Simulation summary

trigonal Mg2Pb4S5Se in P3m1 by PBE => volume 31.8 Å³/atom
FePtNi2 in Pmmm by LDA => volume 11.6 Å³/atom
orthorhombic W2Re in Fmmm by PBEsol => volume 15.4 Å³/atom
monoclinic BiSbSeTe2 in Cm, +1.5% isotropic strain within the (001) plane by PET-OMat-S+D3(BJ) (machine-learned potential) => volume 31.8 Å³/atom
monoclinic Ge3SeTe2 in C2/m by PBEsol => volume 24.2 Å³/atom
LaZrGa2Pb2 in Amm2 by PBE => volume 25.8 Å³/atom
orthorhombic ordered Sn0.5Si0.5O2 in Cmmm, -3% isotropic strain within the (001) plane by PBE => volume 9.8 Å³/atom
trigonal ordered Sn0.25Ge0.75 in P3m1, uniaxial strain ε = -2.4% along [0001] by GFN1-xTB (tight binding) => volume 26.0 Å³/atom
ZnAl2O4 spinel in Fd-3m, uniaxial strain ε = +2.25% along [111] by PBEsol => volume 9.7 Å³/atom; vs lab value: unstrained ZnAl2O4 (Fd-3m): volume 9.44 Å³/atom (diffraction)
monoclinic ordered Sb2Se1.5Te1.5 in Pm by PBE+D3(BJ) => volume 29.3 Å³/atom
polar orthorhombic ZrO2 by PBEsol => volume 11.2 Å³/atom; vs lab value: volume 11.28 Å³/atom (diffraction)
trigonal Pt2Pd3Ge2Si3 in P3m1 by r2SCAN => volume 16.9 Å³/atom
trigonal ordered HfS1.2Se0.8 in P3m1, +1% isotropic strain within the (0001) plane by SevenNet-0+D3(BJ) (machine-learned potential) => volume 22.6 Å³/atom
HAuO2 in Pmn21, at 10 GPa by r2SCAN => volume 9.4 Å³/atom
cubic Rb2WTlF6 in Fm-3m by PBEsol => volume 20.0 Å³/atom
cubic perovskite SrMnO3 by PBEsol (remark: not the ground state) => volume 10.9 Å³/atom; vs lab value: SrMnO3 (P63/mmc): volume 11.64 Å³/atom (diffraction)